First-principles data

At the GGA-PBEsol level, Ga3 O7 V1 in R3m, No. 160 shows a bulk elastic modulus of 142 GPa.
According to r²SCAN, RuPdAs in P4/nmm has an out-of-plane (c-axis) ρλ product of 12.99 10⁻¹⁶ Ω m².
At the GGA-PBEsol level, rock-salt aluminum arsenide in Fm-3m, No. 225 shows an atomic volume of 18 Å3/atom. Experimentally, AlAs (F-43m) has a volume of 22.67 Å³/atom (diffraction).
According to LDA, Al1 C1 In1 Sc2 in P4/mmm, No. 123 has an atomic volume of 16 Å3/atom.